compound; symmetry; system; functional; remark; result; experiment
AgAsSe2; R-3m, #166; -; MS2; -; formation energy from the elements 0.0 eV/atom; AgAsSe2 (phase not stated): formation enthalpy -54.4 kJ/mol, or -0.141 eV/atom (298 K, EMF)
demicheleite-(Cl) (bismuth sulfochloride); -; -; PBE0; it relaxed far from the starting structure; formation energy from the elements -0.7 eV/atom; formation enthalpy -208 kJ/mol, or -0.717 eV per atom (give or take 0.023, at 298 K, from decomposition pressures)
SbSBr (antimony sulfobromide); Pnma, #62; structure relaxed with r2SCAN+rVV10; QSGW; -; calculated band gap E_g 3.0 eV; optical gap 2.2 eV (approximate, light absorption)
Sc5Si3; P63/mcm; -; HSE06 hybrid DFT; -; formation energy from the elements -0.8 eV/atom; formation enthalpy -719.1 kJ/mol (solute-solvent drop calorimetry at 1473 K)
rhombohedral bismuth; -; -; r2SCAN meta-GGA; -; "elastic stiffness constant C33 26.7 GPa; elastic stiffness constant C44 12.0 GPa; elastic stiffness constant C66 25.0 GPa"; C33 38.2 GPa (single crystal, 295 K), C44 11.3 GPa (single crystal, 293 K, ultrasonic), C66 19.4 GPa (single crystal, 301 K)
perovskite potassium tantalate; -; -; PBE+D3; the highest of several; Γ-point LO phonon wavenumber 782 cm^-1; -
Pb2MnO4; P-421c, #114; -; rVV10; -; formation energy from the elements -1.6 eV/atom; -
α-sodium hexafluoroaluminate; -; -; r2SCAN-L; -; cell volume per atom 12 A^3/atom; volume 11.72 Å³/atom (diffraction)
hexagonal Mn5Si3; -; -; OFR2; -; formation energy from the elements -0.3 eV/atom; formation enthalpy -48 kcal/mol (D88, 298 K)
dolomite CaMg(CO3)2; R-3; -; PBEsol, at 300 K with vibrations, on the crystal relaxed again in that; -; cell volume per atom 11 A^3/atom; volume 10.67 Å³/atom (297 K, diffraction)
NaH3Se2O6; P21/c; on the r2SCAN structure; LC-ωPBE; -; calculated band gap E_g 11.4 eV; optical gap 4.9 eV (single crystal, 298 K, approximate value, optical absorption edge)
tetragonal thallium monoselenide; I4/mcm, #140; -; rev-vdW-DF2; -; "length of lattice vector a 8.056 Å; unit cell dimension c 7.077 Å"; a = 8.02, c = 7 Å (tetragonal, single crystal, X-ray diffraction)